We ran LDA on orthorhombic Os<sub>2</sub>Fe<sub>4</sub>GaSn (Amm2, No. 38) (biaxial ε<sub>∥</sub> = +2.4%, (010) plane) and found that its total magnetic moment per atom is 1.18 μB/atom. When CeCo2Si2 (I4/mmm) is calculated with LDA, the near-Fermi-level density of states (DOS, window half-width ≈ 0.2 eV) is 1.396 states/eV per atom. When rhombohedral PtNi (R-3m, No. 166) is calculated with r²SCAN, the volume per atom is 13.4 A^3/atom. We ran LAK on rhombohedral Y<sub>2</sub>NiZnO<sub>6</sub> (R-3, No. 148) (remark: doubtful: it includes the strain energy of another functional's geometry) and found that its heat of formation is -2.60 eV atom⁻¹. We ran r²SCAN on orthorhombic platinum monoboride (PtB) (Cmcm, No. 63) and found that its volume per atom is 10.8 A^3/atom. Measurements on PtB (P63/mmc) find a volume of 9.91 Å³/atom (diffraction). When monoclinic C<sub>12</sub>Cl<sub>8</sub>N<sub>4</sub>O<sub>2</sub> (C2/m, No. 12) is calculated with r²SCAN+D3(BJ), the unit-cell parameter a is 9.285 angstrom, the b-axis lattice constant is 6.743 angstrom, the lattice parameter c is 13.13 angstrom, the mass density is 2.084 g/cm³, the mean nearest-neighbor separation is 1.436 angstrom and the lattice angle β of the conventional cell is 91.00 degrees. We ran rev-vdW-DF2 on trigonal NbTi<sub>2</sub>S<sub>2</sub>Se<sub>4</sub> (P3m1, No. 156) and found that its heat of formation is -1.07 eV atom⁻¹. We ran HSE06 on cubic NbCo<sub>2</sub>Pt (Fm-3m, No. 225) and found that its theoretical energy band gap is 0.00 eV. We ran PBE0@PBE on Cd3Zn3SeTe5 (P3m1) and found that its theoretical energy band gap is 1.67 eV. We ran r²SCAN on Rb2VI5Br (I4mm) and found that its mass density is 4.362 g/cm³, its mean nearest-neighbor separation is 2.932 angstrom, its unit-cell parameter a is 8.419 angstrom, its lattice parameter c is 10.06 angstrom and its ⟨d<sub>NN</sub>⟩ (Rb site, 12-fold coordination) is 4.004 angstrom. We ran HSE06 on Na3Eu3Sb2Bi (P-62m) and found that its total magnetic moment per atom is 2.33 μB/atom. When tetragonal CaLaAuGa (P4/nmm, No. 129) is calculated with r²SCAN, the mass density is 7.265 g/cm³ and the mean nearest-neighbor separation is 3.190 angstrom. When orthorhombic In<sub>3</sub>AlSbP<sub>2</sub>As (Ima2, No. 46) (biaxial ε<sub>∥</sub> = +2%, (001) plane) is calculated with r²SCAN, the theoretical energy band gap is 0.34 eV. When orthorhombic fluorine (F) (Fmmm, No. 69) (under 2 GPa pressure) is calculated with r²SCAN+D3(BJ), the volume per atom is 11.9 A^3/atom. We ran r²SCAN+rVV10 on monoclinic SnMoSe<sub>4</sub> (Cm, No. 8) (under 8 GPa pressure) and found that its longest Sn–X distance (X = first-shell neighbor) is 2.738 angstrom and its ΔV/V is -12.35 %. We ran LAK on hexagonal RuN<sub>3</sub>O<sub>3</sub>I (P6<sub>3</sub>mc, No. 186) (at the lattice parameters of RuN<sub>3</sub>O<sub>3</sub>Br) and found that its theoretical energy band gap is 1.08 eV. We ran PET-OMAD-S (machine-learned potential) on monoclinic La<sub>4</sub>Al<sub>3</sub>Ga (C2/m, No. 12) and found that its heat of formation is -0.46 eV atom⁻¹. When tetragonal LaLuV<sub>2</sub>O<sub>8</sub> (I-4m2, No. 119) ((100) biaxial strain, ε<sub>∥</sub> = -2.4%, ε<sub>⊥</sub> = 0) is calculated with HSE06, the theoretical energy band gap is 4.47 eV. We ran GGA-PBEsol on SrMg3PbN4 (Cm) and found that its wavenumber of the lowest-lying optical phonon at the Brillouin zone centre (negative if imaginary) is 48.36 cm⁻¹. We ran r²SCAN on tetragonal Ba<sub>2</sub>MnTeO<sub>6</sub> (I4/mmm, No. 139) (remark: not the ground state) and found that its total magnetic moment per atom is 0.50 μB/atom. We ran r²SCAN on monoclinic MoPdSe<sub>4</sub> (P2<sub>1</sub>/c, No. 14) and found that its near-Fermi-level density of states (DOS, window half-width ≈ 0.4 eV) is 0.569 states/eV per atom, its Voigt–Reuss–Hill shear modulus is 53.92 GPa, its Young's modulus (Voigt–Reuss–Hill average) is 138.4 GPa, its ν<sub>VRH</sub> is 0.284, its aggregate compressional wave velocity V<sub>P</sub> is 4.945 km s⁻¹ and its S-wave velocity of the polycrystalline material is 2.717 km s⁻¹. We ran GGA-PBEsol on Ni4Au3 (I4/mmm) (no spin) and found that its volume per atom is 13.2 A^3/atom. When Ca2LaNbO6 (P21/c) (+1% uniaxial strain along [001]) is calculated with revTPSS, the theoretical minimum direct band gap is 3.524 eV. We ran GGA-PBEsol on orthorhombic NiAuIn (Imma, No. 74) (uniaxial [010] strain of +0.8%) and found that its volume per atom is 18.0 A^3/atom.